First-principles data

o-HfO2 [No. 29] (ε_[100] = +1%, uniaxial) was studied in PET-OMAD-S (machine-learned potential), where its volume per atom equals 11 A^3/atom. Experiment gives unstrained HfO2 (P21/c) a volume of 11.53 Å³/atom (diffraction).
In2Ga3As3P2 [No. 160] was studied in PET-OMat-S (machine-learned potential), where its E_form equals -0.3 eV atom⁻¹.
Within DFT (PBEsol), TiCrN2 [Fd-3m] is found to have an E_form of -1.3 eV atom⁻¹.
SrMg2Pb [P4/mmm] was studied in DFT (PBEsol), where its electronic density of states near the Fermi level (within about 0.2 eV) equals 0.511 states/eV per atom and its mean Fermi velocity ⟨vF⟩ equals 6.431 10⁵ m/s.
Within DFT (LDA), Ga2TeSe [P-6m2] (-1.2% biaxial strain in the (0001) plane) (remark: without LO-TO splitting) is found to have a highest-frequency Γ mode without LO–TO splitting of 303 cm^-1.
Within LDA+SOC, fcc Au (at a pressure of 4 GPa) is found to have an electronic density of states near the Fermi level (within about 0.2 eV) of 0.294 states/eV per atom and a mean Fermi velocity ⟨vF⟩ of 12.98 10⁵ m/s.
Within DFT (r2SCAN), SnSiC2 [P3m1] (remark: without LO-TO splitting) is found to have a highest-frequency Γ mode without LO–TO splitting of 806 cm^-1.
Within DFT (PBEsol), Cu3Mn3PSb2 [No. 156] is found to have an E_form of 0.2 eV atom⁻¹.
Within DFT (PBE), cubic BaRuO3 (remark: doubtful) is found to have a magnetic moment of 0.3 Bohr magnetons per atom. In the lab, it shows a saturation moment per atom of 0.16 μB (3C cubic perovskite).
MgSe2O5 [C2/c] was studied in SevenNet-l3i5 (machine-learned potential), where its volume per atom equals 14 A^3/atom.
FePdAgIn [No. 216] (at a pressure of 2 GPa) was studied in AM05, where its magnetic moment equals 0.8 Bohr magnetons per atom.
Li5TaS5 [No. 12] was studied in DFT (PBE), where its computed bandgap energy equals 0.9 eV.